DFT results

- SnPtGe in F-43m, germanium-site arsenic, substituted fraction x = 1/8: r²SCAN substitutional energy 0.34 eV
- Ca5Zn2Al in Fmmm: PBEsol mean density of states in a window of roughly ±0.4 eV centred on EF 0.879 states/eV per atom
- WPtNi in I4mm, (110) facet, t_film = 3.8 Å: PBEsol work function φ 4.90 eV
- Ba2Ir2SnSi in P4mm, neutral silicon vacancy, calculated in a cell of 24 atoms: HSE06 mean density of states in a window of roughly ±0.4 eV centred on EF 0.516 states/eV per atom
- FeCoAl2 in Pmma, aluminum-site germanium (next to 2 Co and 6 Fe), substituted fraction x = 1/16: r2SCAN+rVV10 (remark: doubtful: it includes the strain energy of another functional's geometry) substitutional energy 0.07 eV
- CrB-type NbB, (100) facet, t_film = 6.6 Å: r²SCAN mean NN distance 2.062 Å, geometric slab thickness excluding atomic radii 4.827 Å, minimum distance between any two atoms 1.770 Å
- TiVO4 in C2/m, (001) facet, t_film = 6.2 Å: AM05 maximum spin magnetic moment on a single atom 0.869 μB
- Ba3CaTe4 in Cmmm: HSE06 formation enthalpy -1.96 eV per atom
- antiferrodistortive SrTiO3: DD-PBE0 theoretical largest energy gap near the Fermi level 3.453 eV, theoretical HOMO-LUMO gap 3.453 eV; vs lab value: band gap = 3.26 eV (perovskite, single crystal, 3 K, optical absorption)
- Na2LiIrCl6 in R3, neutral iridium vacancy, calculated in a cell of 40 atoms: r²SCAN total spin magnetic moment of the cell 3 μB, maximum spin magnetic moment on a single atom 0.477 μB
- MgZn2F6 in P-31m: PBEsol ΘD (elastic) 454.2 K
- TiPdGe in P-62m: r²SCAN mean density of states in a window of roughly ±0.4 eV centred on EF 0.576 states/eV per atom
- Ti5TaC5 in P-1, neutral oxygen in an interstitial position, 33-atom host supercell, chemical potentials taken from the elemental phases: MACE-MPA-0 (machine-learned potential) formation energy E_f -4.73 eV
- Yb7Au3 in P63mc, ytterbium-site lanthanum (site 1 of 3), substituted fraction x = 1/28: BEEF-vdW mean density of states in a window of roughly ±0.4 eV centred on EF 0.631 states/eV per atom
- Nb3Ir in Pm-3n, Li substituting for Ir, 1 in 8: HSE06 mean density of states in a window of roughly ±0.4 eV centred on EF 0.539 states/eV per atom
- Ca2YAu3 in Cmmm: HSE12s mean density of states in a window of roughly ±0.4 eV centred on EF 0.530 states/eV per atom